Formula, Space group, Case, Theory, Remark, Volume per atom [Å3/atom], measured
Sc6TeO12, No. 148, -, HSE06, -, 11.4, -
chalcopyrite AgAlSe2, I-42d, -0.5% biaxial strain in the (001) plane, AM05, -, 24.2, unstrained AgAlSe2 (I-42d): volume 23.83 Å³/atom (diffraction)
C6H14N4O4S2, P-1, at 1 GPa, r2SCAN+D4, -, 9.3, "C6H14N4O4S2 (P-1) at ambient pressure: volume 10.85 Å³/atom (300 K, diffraction)"
CuFeHf4P2, No. 6, -, r²SCAN, -, 16.2, -
TaSe5, No. 63, -, rVV10, -, 25.7, -
In2Rh, No. 140, -, SCAN+rVV10, -, 19.9, -
W3N, P6322, at 3 GPa, r²SCAN, -, 13.2, -
N, No. 136, -, HSE06+D3, doubtful: two programs disagree under rVV10, 21.0, -
Cu4RuNb, No. 216, -, HSE06, -, 12.7, -
CoFeSi, No. 62, P = 5 GPa, r²SCAN, doubtful, 10.7, -
NiV3, No. 223, uniaxially strained by -2% along [111], SG4, -, 12.2, -
GaCoNi2O6, No. 146, +2% biaxial strain parallel to (0001), MACE-MPA-0 (machine-learned potential), -, 9.8, -
In8Al2P8BiSb, No. 6, -, r²SCAN, -, 26.6, -
Ti2AgLi3Cs4Te8, No. 5, +2% biaxial strain parallel to (001), r²SCAN, -, 38.0, -
Co3Ta, No. 166, -, r²SCAN, -, 11.7, volume 12.21 Å³/atom (diffraction)
Al4N3P, No. 160, -, PET-OMat-S (machine-learned potential), -, 12.6, -
ZnMgGe, No. 194, -, LDA, -, 17.6, -
Ba2MnTeO6, Fm-3m, -, MS2, -, 13.8, "volume 13.82 Å³/atom (2 K, diffraction)"
ZnNiCr2, No. 123, -, r²SCAN, -, 12.6, -
PbSrCl6, No. 166, -, rVV10, -, 33.9, -
Li2SrCaMg2Si2N6, C2, -, MACE-MPA-0+D3(BJ) (machine-learned potential), -, 11.8, -
CaRh2S6, P-31m, -, r2SCAN+SOC, -, 19.3, -
AlCo7, No. 225, +1.5% biaxial strain parallel to (001), PBEsol, -, 10.7, -
Zn5CdB2P2O14, P1, -, r²SCAN, -, 11.3, -
Ge2N2O, Cmc21, -0.75% uniaxial strain along [100], PET-MAD-S 1.6 (machine-learned potential), -, 13.7, unstrained Ge2N2O (Cmc21): volume 13.68 Å³/atom (diffraction)
chalcopyrite MgSiAs2, I-42d, -, MACE-MPA-0 (machine-learned potential), -, 24.0, -
Mo5Hf, No. 65, -, HSE06, -, 16.2, -
MnB2, No. 191, uniaxially strained by -1.2% along [0001], r²SCAN, -, 7.8, unstrained MnB2 (P6/mmm): volume 7.92 Å³/atom (diffraction)
Ti3Bi2Sb, Cmcm, -, PBEsol, -, 20.9, -
SnSiGe2, No. 26, -, PBEsol+D3(BJ), -, 24.1, -
BiSF, No. 186, -, PET-MAD-S 1.6+D3(BJ) (machine-learned potential), -, 21.4, -
Al4RuRh2, No. 160, -, HSE06, -, 14.4, -